Relaxed structures from a DFT study of interstitial Fe in Te (P3121)

They can include metastable forms and reference structures, such as a clean host or a free molecule. Learned potentials proposed many of the starting structures, and made any amorphous part.

A periodic cell (FeTe54, charge -2, net moment 4 μB), relaxed in DD-RSH-CAM with forces of up to 0.14 eV/Å left:
55
Lattice="-13.4167 0 0 -6.7084 -11.6192 0 -6.7084 3.8731 11.8911" pbc="T T T"
Te -14.013 -1.106 0.033
Te -9.334 -8.79 0.109
Te -16.327 -5.019 0.069
Te -11.727 -4.905 0.09
Te -7.4 -4.892 0.115
Te -5.044 -1.067 0.059
Te -9.57 -1.071 0.178
Te -16.545 -7.988 1.633
Te -14.527 -3.946 2.023
Te -12.19 -0.046 2
Te -3.23 -0.046 2.03
Te -11.922 -7.688 2.139
Te -7.512 -7.7 2.08
Te -9.972 -3.987 2.109
Te -5.622 -3.927 2.136
Te -7.808 -0.103 2.172
Te -13.995 1.047 3.918
Te -9.67 1.161 3.932
Te -13.91 -6.796 3.958
Te -9.485 -6.711 4.012
Te -18.614 -6.517 4.018
Te -16.275 -2.924 3.982
Te -11.82 -2.885 3.987
Te -4.982 1.01 3.992
Te -7.423 -2.82 4.105
Te -18.521 -8.761 5.838
Te -14.062 -8.948 5.907
Te -16.403 -5.075 5.923
Te -22.901 -8.862 5.974
Te -11.808 -4.869 6.024
Te -18.488 -1.073 6.012
Te -14.073 -1.012 5.984
Te -9.79 -0.977 6.022
Te -7.53 -4.834 6.122
Te -16.705 -7.89 7.845
Te -21.089 -7.896 7.922
Te -12.3 -7.868 7.897
Te -14.567 -3.92 7.917
Te -18.967 -3.828 7.933
Te -10.107 -3.425 7.874
Te -16.724 -0.005 7.996
Te -7.896 -0.01 7.989
Te -12.386 0.119 7.983
Te -23.031 -6.393 9.221
Te -11.937 -2.554 9.823
Te -18.318 -6.797 9.863
Te -14.041 -6.826 9.863
Te -16.222 -2.889 9.928
Te -20.626 -2.706 9.893
Te -18.491 1.048 9.937
Te -9.597 1.013 9.989
Te -14.151 1.164 9.953
Te -20.008 -4.822 11.765
Te -11.888 -4.792 11.816
Fe -22.487 -6.151 11.865

A periodic cell (FeTe54, charge +4, net moment 4 μB), relaxed in DD-RSH-CAM with forces of up to 0.11 eV/Å left:
55
Lattice="-13.4167 0 0 -6.7084 -11.6192 0 -6.7084 3.8731 11.8911" pbc="T T T"
Te -9.564 -8.771 0.035
Te -5.144 -8.698 0.03
Te -7.305 -4.952 0.023
Te -11.787 -4.912 0.026
Fe -16.028 -9.838 0.549
Te -7.832 -7.728 2.034
Te -10.028 -3.865 2.008
Te -5.514 -3.891 1.997
Te -14.492 -3.842 1.974
Te -7.83 -0.096 2.002
Te -12.307 -0.017 2.005
Te -3.317 0.006 1.973
Te -12.138 -7.633 2.081
Te -16.8 -7.542 2.071
Te -14.013 -6.662 3.96
Te -9.537 -6.707 4.011
Te -7.23 -2.908 3.99
Te -16.21 -2.818 3.964
Te -11.758 -2.832 3.989
Te -9.531 0.922 4.02
Te -14.007 1.039 3.966
Te -5.017 1.053 3.972
Te -18.568 -6.662 4.068
Te -14.061 -8.806 5.911
Te -14.056 -1.084 5.949
Te -18.488 -1.042 5.947
Te -22.946 -8.84 5.972
Te -18.544 -8.836 5.966
Te -20.676 -4.964 5.987
Te -11.842 -4.953 5.98
Te -16.272 -4.918 5.971
Te -9.586 -1.162 5.96
Te -21.065 -7.824 7.892
Te -16.716 -7.779 7.898
Te -12.314 -7.758 7.898
Te -14.503 -3.862 7.943
Te -10.062 -3.905 7.943
Te -18.885 -3.819 7.921
Te -16.696 0.004 7.924
Te -12.243 -0.042 7.924
Te -7.774 0.01 7.895
Te -22.977 -6.912 9.788
Te -20.649 -2.645 9.795
Te -18.411 -6.738 9.873
Te -13.977 -6.689 9.902
Te -16.217 -2.808 9.924
Te -11.749 -2.758 9.869
Te -18.442 1.041 9.905
Te -13.947 0.997 9.906
Te -9.493 1.079 9.882
Te -20.4 -4.709 11.79
Te -16.387 2.628 11.844
Te -9.542 -0.999 11.855
Te -11.793 2.811 11.887
Te -7.353 2.828 11.889

A periodic cell (FeTe54, net moment 4 μB), relaxed in DD-RSH-CAM:
55
Lattice="-13.4167 0 0 -6.7084 -11.6192 0 -6.7084 3.8731 11.8911" pbc="T T T"
Te -18.473 -8.794 0.02
Te -9.665 -8.841 0.028
Te -11.777 -5.002 0.006
Te -13.978 -1.088 0
Te -9.53 -1.063 0.014
Te -5.049 -1.113 0.044
Te -14.42 -3.962 1.856
Te -5.572 -4.019 1.944
Te -3.292 0.357 1.857
Te -16.722 -7.751 2.016
Te -7.815 -7.7 1.97
Te -12.262 -7.638 1.978
Te -9.988 -3.906 1.97
Te -12.227 0.047 1.958
Te -7.778 0.016 1.986
Te -16.413 -2.609 3.242
Te -11.735 -10.326 3.813
Te -13.981 1.216 3.821
Te -14.053 -6.63 3.947
Te -11.732 -2.865 3.916
Te -7.223 -2.91 3.943
Te -9.517 1.025 3.946
Te -18.464 -6.735 3.979
Te -9.533 -6.648 3.954
Te -13.853 -0.885 5.846
Te -13.989 -8.784 5.937
Te -9.52 -8.741 5.939
Fe -16.1 -2.569 5.873
Te -9.528 -1.086 5.95
Te -18.367 -0.883 5.934
Te -18.505 -8.918 6.017
Te -16.377 -5.243 6.041
Te -20.689 -4.962 5.972
Te -11.785 -4.909 5.963
Te -21.17 -7.729 7.943
Te -12.243 -7.73 7.923
Te -18.866 -3.95 7.945
Te -9.981 -3.859 7.936
Te -7.785 -0.052 7.926
Te -16.754 -8.008 8.023
Te -14.604 -3.929 7.955
Te -12.217 -0.013 8.036
Te -16.686 0.096 7.992
Te -18.466 -6.832 9.918
Te -13.969 -6.76 9.902
Te -22.913 -6.688 9.888
Te -20.662 -2.863 9.856
Te -16.346 -2.824 9.853
Te -11.756 -2.84 9.882
Te -18.476 1.048 9.91
Te -9.559 0.961 9.867
Te -13.963 1.016 9.974
Te -22.94 -1.203 11.837
Te -20.711 -4.922 11.88
Te -14.149 -1.204 11.885

A periodic cell (FeTe54, charge +2, atomic moments summing to 3.6 μB), relaxed in r2SCAN+rVV10:
55
Lattice="-13.4167 0 0 -6.7084 -11.6192 0 -6.7084 3.8731 11.8911" pbc="T T T"
Te -18.478 -8.751 0.029
Te -9.582 -8.801 0.031
Te -7.298 -4.984 0.012
Te -11.79 -4.902 0.019
Te -5.081 -1.08 0.027
Te -0.642 -1.069 0.008
Fe -16.016 -9.846 0.485
Te -7.827 -7.746 2.021
Te -10.003 -3.852 2
Te -5.502 -3.906 1.991
Te -14.459 -3.828 1.997
Te -12.295 -0.019 2.005
Te -7.817 -0.001 2
Te -3.292 0.01 1.997
Te -16.708 -7.631 2.066
Te -12.174 -7.634 2.077
Te -7.25 -2.896 3.949
Te -16.241 -2.816 3.944
Te -5.053 1.051 3.947
Te -9.572 -6.719 3.983
Te -14.033 -6.649 3.953
Te -11.771 -2.828 3.956
Te -14.029 1.025 3.961
Te -9.568 0.968 4.004
Te -18.565 -6.689 4.059
Te -14.077 -8.816 5.931
Te -22.946 -8.85 5.976
Te -18.532 -8.847 5.988
Te -20.673 -4.967 5.963
Te -16.261 -4.924 5.976
Te -11.817 -4.949 5.966
Te -14.05 -1.102 5.958
Te -9.562 -1.126 5.962
Te -18.486 -1.046 5.955
Te -21.062 -7.805 7.896
Te -16.687 -7.765 7.934
Te -12.312 -7.751 7.904
Te -10.015 -3.901 7.942
Te -18.89 -3.815 7.934
Te -16.695 0.017 7.941
Te -12.235 -0.041 7.939
Te -7.744 0.038 7.919
Te -14.492 -3.854 7.957
Te -22.977 -6.846 9.815
Te -20.689 -2.644 9.787
Te -18.438 -6.756 9.883
Te -14.012 -6.696 9.897
Te -16.255 -2.814 9.903
Te -11.732 -2.776 9.87
Te -13.973 0.99 9.908
Te -18.477 1.062 9.89
Te -9.517 1.081 9.881
Te -20.504 -4.743 11.803
Te -9.517 -1.007 11.88
Te -16.352 2.685 11.88

A periodic cell (Te54), relaxed in HSE06:
54
Lattice="-13.4167 0 0 -6.7084 -11.6192 0 -6.7084 3.8731 11.8911" pbc="T T T"
Te -18.472 -8.773 0.004
Te -13.985 -8.772 0.016
Te -9.508 -8.778 0.028
Te -16.243 -4.903 0.006
Te -11.75 -4.908 0.013
Te -7.273 -4.896 0.018
Te -14 -1.043 0.018
Te -9.518 -1.018 0.014
Te -5.033 -1.027 0.035
Te -16.745 -7.734 1.986
Te -12.265 -7.743 2
Te -7.763 -7.746 2
Te -14.51 -3.877 1.985
Te -10.024 -3.871 1.989
Te -5.537 -3.866 1.997
Te -12.269 -0.002 1.988
Te -7.792 0.012 1.996
Te -3.295 0.007 2.003
Te -13.98 -6.741 3.95
Te -11.75 -2.872 3.935
Te -9.513 1.014 3.943
Te -18.443 -6.733 3.958
Te -9.485 -6.747 3.955
Te -16.206 -2.869 3.953
Te -7.252 -2.863 3.956
Te -13.971 1.004 3.952
Te -5.016 1.011 3.959
Te -22.91 -8.779 5.966
Te -18.466 -8.772 5.968
Te -14.004 -8.788 5.955
Te -20.692 -4.895 5.974
Te -16.227 -4.914 5.969
Te -11.769 -4.911 5.951
Te -18.451 -1.032 5.968
Te -13.997 -1.038 5.958
Te -9.541 -1.032 5.952
Te -12.268 -7.75 7.933
Te -21.187 -7.734 7.945
Te -16.72 -7.741 7.941
Te -18.956 -3.863 7.949
Te -14.482 -3.878 7.943
Te -10.038 -3.87 7.932
Te -12.262 0.003 7.941
Te -7.814 -0.003 7.936
Te -16.718 -0.002 7.954
Te -22.909 -6.727 9.891
Te -18.427 -6.737 9.91
Te -13.966 -6.744 9.901
Te -20.681 -2.856 9.898
Te -16.191 -2.871 9.907
Te -11.745 -2.854 9.892
Te -18.44 1.003 9.898
Te -13.963 1.017 9.904
Te -9.517 1.019 9.894

A periodic cell (Te54), relaxed in DD-RSH-CAM:
54
Lattice="-13.4167 0 0 -6.7084 -11.6192 0 -6.7084 3.8731 11.8911" pbc="T T T"
Te -13.991 -8.778 0.014
Te -9.54 -8.781 0.016
Te -5.076 -8.75 0.002
Te -11.763 -4.907 0.017
Te -7.309 -4.883 0.009
Te -2.845 -4.898 0.005
Te -14.015 -1.037 0.007
Te -9.535 -1.025 0.011
Te -5.059 -1.035 0.016
Te -16.737 -7.699 1.98
Te -12.224 -7.73 1.997
Te -7.764 -7.724 1.987
Te -14.494 -3.855 1.978
Te -10.008 -3.837 1.995
Te -5.545 -3.835 1.991
Te -12.252 0.018 1.982
Te -7.777 0.031 1.991
Te -3.286 0.014 1.988
Te -13.969 -6.719 3.945
Te -9.507 -6.71 3.946
Te -16.223 -2.837 3.941
Te -11.763 -2.827 3.937
Te -13.995 1.04 3.934
Te -9.523 1.046 3.942
Te -18.475 -6.685 3.953
Te -7.28 -2.822 3.955
Te -5.027 1.033 3.952
Te -14.029 -1.029 5.949
Te -22.943 -8.786 5.956
Te -18.503 -8.776 5.955
Te -14 -8.796 5.953
Te -20.721 -4.905 5.969
Te -16.254 -4.918 5.958
Te -11.789 -4.895 5.958
Te -18.478 -1.048 5.963
Te -9.56 -1.027 5.956
Te -21.189 -7.715 7.943
Te -16.719 -7.732 7.928
Te -12.242 -7.736 7.931
Te -14.485 -3.851 7.928
Te -18.944 -3.847 7.944
Te -10.028 -3.822 7.929
Te -16.711 0.017 7.943
Te -12.268 0.043 7.931
Te -7.79 0.022 7.937
Te -22.919 -6.683 9.902
Te -18.46 -6.694 9.899
Te -13.983 -6.705 9.888
Te -20.677 -2.827 9.903
Te -16.218 -2.83 9.895
Te -11.773 -2.787 9.878
Te -18.454 1.036 9.9
Te -14.003 1.067 9.893
Te -9.53 1.054 9.891

A periodic cell (FeTe54, charge -1, net moment 1 μB), relaxed in DD-RSH-CAM:
55
Lattice="-13.4167 0 0 -6.7084 -11.6192 0 -6.7084 3.8731 11.8911" pbc="T T T"
Te -18.552 -8.918 0.038
Te -7.276 -4.871 0.03
Te -9.566 -1.236 0.109
Te -14.1 -9.089 0.168
Te -16.25 -5.083 0.265
Te -12.341 -7.671 1.909
Te -3.283 0.073 1.95
Te -16.764 -7.919 2.04
Te -7.796 -7.657 1.982
Te -14.443 -3.773 2.031
Te -5.445 -3.798 2.014
Te -7.766 -0.059 2.035
Te -12.286 0.008 1.969
Te -9.858 -3.756 2.136
Te -18.48 -6.703 3.935
Te -14.063 -6.603 3.867
Te -9.534 -6.564 3.909
Te -11.724 -2.759 3.947
Te -7.191 -2.732 3.936
Te -9.583 1.014 3.924
Te -13.989 1.088 3.937
Te -5.008 1.106 3.894
Te -16.196 -2.717 3.961
Te -14.023 -8.662 5.869
Te -9.533 -8.744 5.93
Te -20.673 -4.961 5.894
Te -11.883 -4.913 5.936
Te -9.601 -1.142 5.924
Te -5.05 -1.067 5.882
Te -18.484 -8.765 5.961
Te -16.226 -4.842 5.961
Te -13.997 -1.027 5.967
Te -7.758 0.194 7.682
Te -18.855 -3.839 7.793
Te -21.218 -7.692 7.923
Te -16.703 -7.569 7.879
Te -12.241 -7.64 7.891
Te -10.067 -3.915 7.903
Te -16.667 0.038 7.884
Te -12.208 0.038 7.947
Te -14.419 -3.784 7.958
Te -20.865 -3.329 9.683
Te -9.418 1.158 9.741
Te -18.403 1.053 9.843
Te -22.974 -6.818 9.925
Te -18.444 -6.651 9.867
Te -13.98 -6.645 9.856
Te -11.723 -2.873 9.927
Te -16.236 -2.753 9.869
Te -13.954 1.059 9.894
Fe -20.89 -0.746 10.373
Te -18.597 -1.147 11.807
Te -16.259 -4.848 11.879
Te -7.35 2.805 11.869
Te -11.738 2.854 11.874

A periodic cell (FeTe54, charge +2, atomic moments summing to 3.6 μB), relaxed in r2SCAN+rVV10 with forces of up to 0.13 eV/Å left:
55
Lattice="-13.4167 0 0 -6.7084 -11.6192 0 -6.7084 3.8731 11.8911" pbc="T T T"
Te -9.574 -8.798 0.033
Te -5.074 -8.744 0.006
Te -7.301 -4.973 0.017
Te -11.786 -4.902 0.023
Te -5.078 -1.078 0.024
Fe -16.059 -9.871 0.544
Te -7.813 -7.744 2.022
Te -10.002 -3.85 2.006
Te -5.502 -3.894 1.998
Te -14.464 -3.821 1.993
Te -12.296 -0.017 1.994
Te -7.786 -0.019 1.99
Te -3.284 0.011 1.992
Te -16.716 -7.609 2.053
Te -12.173 -7.634 2.07
Te -14.03 -6.645 3.948
Te -16.241 -2.808 3.942
Te -5.049 1.043 3.945
Te -9.568 -6.727 3.986
Te -7.259 -2.891 3.957
Te -11.775 -2.829 3.959
Te -9.543 0.941 3.993
Te -14.024 1.029 3.954
Te -18.56 -6.684 4.055
Te -14.073 -8.812 5.928
Te -14.052 -1.098 5.949
Te -22.947 -8.866 5.971
Te -18.53 -8.842 5.986
Te -20.672 -4.967 5.976
Te -11.823 -4.951 5.97
Te -16.262 -4.919 5.973
Te -18.485 -1.054 5.953
Te -9.566 -1.14 5.96
Te -21.067 -7.806 7.902
Te -16.691 -7.756 7.931
Te -12.304 -7.749 7.904
Te -10.028 -3.896 7.948
Te -18.886 -3.81 7.946
Te -16.69 0.012 7.939
Te -12.237 -0.037 7.929
Te -7.74 0.026 7.919
Te -14.489 -3.846 7.955
Te -22.971 -6.842 9.829
Te -20.686 -2.654 9.81
Te -18.44 -6.746 9.884
Te -14.012 -6.69 9.887
Te -16.252 -2.81 9.906
Te -11.75 -2.76 9.872
Te -13.973 0.994 9.902
Te -18.468 1.059 9.889
Te -9.521 1.08 9.871
Te -20.525 -4.763 11.822
Te -9.527 -0.999 11.878
Te -16.345 2.669 11.871
Te -7.349 2.804 11.885
